B$_2$NP (Pmc2$_1$), (110) surface, 10.0-Å-thick slab
functional: WC
remark: doubtful: it includes the strain energy of another functional's geometry
surface energy: 0.75 J/m²

SrIr$_2$In$_9$ (P6/mmm)
functional: r²SCAN+D3(BJ)-ATM+SOC
density of states within about 0.4 eV of the Fermi level: 0.241 states/eV per atom

tetragonal strontium titanium trioxide
functional: DD-r²SCANH
theoretical band gap: 3.60 eV
measured: band gap 3.26 eV (perovskite, single crystal, 3 K, optical absorption)

InGa$_4$BP$_6$ (P1), lead atom occupying a gallium lattice site (site 1 of 4), on 1 of 8 sublattice sites
functional: DFT (r2SCAN)
substitution energy: 2.11 eV

thallium gallium selenide (I4/mcm), (100) surface, 8.0-Å-thick slab
functional: WC
ionization energy: 5.67 eV

InGa$_3$AlSb$_5$ (Cm)
functional: PET-OMat-S (machine-learned potential)
elastic Debye temperature: 231.8 K

Mg4CuGa (C2/c)
functional: DFT-PBEsol
density of states within about 0.4 eV of the Fermi level: 0.393 states/eV per atom

Mg$_2$CdHgTe$_4$ (P3m1)
functional: DFT-PBEsol
volume: 33.9 Å³ per atom

Si4C3Ge (Pmn21), B substituting for C (site 1 of 3), 1 in 12
functional: PET-OMAD-S (machine-learned potential)
substitution energy: 0.27 eV

Co$_6$Ga$_5$Al (Cmmm), (010) surface, 18.1-Å-thick slab
functional: N12
work function: 4.54 eV

inverse Heusler Fe$_2$CoGe
functional: DFT-PBEsol
density of states within about 0.4 eV of the Fermi level: 0.631 states/eV per atom
spin polarisation near the Fermi level: -4.09 %
largest spin moment on one atom: 2.670 μB

W$_2$Pt$_4$Ni$_3$ (C2/m)
functional: BLYP
remark: doubtful: it includes the strain energy of another functional's geometry
formation energy: -0.18 eV per atom

Ni$_2$BiS (Pmma), ultrathin sheet, 1L nanosheet
functional: DFT (LDA)
work function: 4.38 eV

Ca2Pt2GaSn3 (Cm), neutral Ga-on-Pt antisite (next to 3 Ca, 2 Ga and 4 Sn), 32-atom cell, from the pure elements
functional: DFT (r2SCAN)
remark: doubtful
formation energy: 1.85 eV

HfIrAl$_2$ (Cmcm), gold atom occupying an iridium lattice site, on 1 of 8 sublattice sites
functional: hybrid DFT (HSE06)
substitution energy: 1.02 eV

SnGeSi$_{10}$ (Pmm2), arsenic atom occupying a silicon lattice site (site 7 of 10), on 1 of 20 sublattice sites
functional: DFT-PBEsol
substitution energy: 0.37 eV